Calculated properties

| compound | space group | case | expt. | theory | remark | electron effective mass [m₀] |
|---|---|---|---|---|---|---|
| LaScTa2O8 | Cm, #8 | - | - | PBEsol | - | 1.52 |
| K2WO4 | C2/m, #12 | at 6 GPa | - | PBEsol | doubtful | 1.50 |
| Sc2Ge2Te5 | P-3m1 | -2.4% uniaxial strain along [0001] | - | rev-vdW-DF2 | doubtful | 0.44 |
| B3Al3N5P | P3m1 | - | - | PBE | doubtful | 0.73 |
| ordered WSe0.25Te1.75 | P3m1, #156 | - | - | PBEsol | doubtful | 0.52 |
| HfZrSn2S8 | C2/m, #12 | -0.5% uniaxial strain parallel to [010] | - | PBEsol | doubtful: the gap is so narrow that the bands may be inverted | 0.18 |
| Sn2Ge2SeTe3 | Cm, #8 | -2% uniaxial strain parallel to [001] | - | PBE | doubtful: the gap is so narrow that the bands may be inverted | 0.26 |
| ordered SnS1.5Se0.5 | Cm, #8 | -1.2% biaxial strain parallel to (100) | - | PBE+D3(BJ) | doubtful | 0.32 |
| MgSnO2 | P21/m, #11 | - | - | PBEsol | - | 0.64 |
| ZrSnGe4Si2O16 | Cm, #8 | under uniaxial strain of -2.4% in the [001] direction, other dimensions fixed | - | r²SCAN | - | 0.36 |
| ordered Ge0.25Si0.75O2 | Immm, #71 | -1.5% biaxial strain parallel to (010) | - | PBEsol | - | 0.45 |
| LiBaTiNbO6 | F-43m | - | - | WC | - | 0.47 |
| LaLuO3 | R-3c | at 12 GPa | - | PBEsol | - | 0.71 |
| HfSnO4 | P2/c, #13 | - | - | rSCAN | - | 0.44 |
| Mg2CdZn2Se5 | Imm2, #44 | - | - | PBEsol | - | 0.13 |
| NbFeSb half-Heusler | - | - | - | MS2 | - | 0.33 |
| YTaBr7Cl | P1, #1 | -1.2% biaxial strain parallel to (100) | - | LDA | - | 1.50 |
| ordered Hf0.5Ti0.5S2 | P-3m1, #164 | +2.4% uniaxial strain parallel to [0001] | - | optB88-vdW | - | 0.78 |
| Ge2N2O | Imm2 | +1.5% uniaxial strain along [010] | - | PBE | - | 0.33 |
| cubic perovskite CaSnO3 | Pm-3m | - | - | r²SCAN | - | 0.25 |
| HfGeO4 | P-421m, #113 | - | - | PBEsol | - | 0.42 |
| SnZnO2 | P4mm, #99 | - | - | r²SCAN+rVV10 | - | 0.50 |
| ordered W0.75Mo0.25O3 | P4mm, #99 | - | - | PBEsol | doubtful | 0.23 |
| Na4MoWO8 | F-43m, #216 | under uniaxial strain of +2.4% in the [110] direction, other dimensions fixed | - | PBEsol | doubtful | 7.23 |
| ordered Ga0.875Al0.125P | P3m1, #156 | - | - | PBEsol | doubtful | 0.34 |
| zinc-blende ZnO | - | +3% biaxial strain parallel to (111) | unstrained ZnO (P63mc): electron mass 0.3 m_e | LDA (VWN) | - | 0.11 |
| BeCd2HgS4 | Pmm2, #25 | - | - | GLLB-SC | - | 0.20 |
| TlCl | F-43m, #216 | - | TlCl (CsCl structure, Pm-3m): electron mass 0.56 m_e (polaron mass, R point) | r²SCAN | - | 0.70 |
| Si2GeO6 | C2 | +2.4% biaxial strain in the (001) plane | - | vdW-DF-C09 | - | 0.63 |
| HfPtS4 | P2/m, #10 | -0.8% biaxial strain parallel to (001) | - | optB88-vdW | doubtful: the k-points may have missed a band edge, or a crossing of bands | 0.40 |
| PbZrO3 | P4mm, #99 | - | - | LDA | - | 0.31 |
| ordered AlP0.75Sb0.25 | Cm, #8 | shear strain of +1.2% between the [010] and [001] directions | - | WC | doubtful | 0.32 |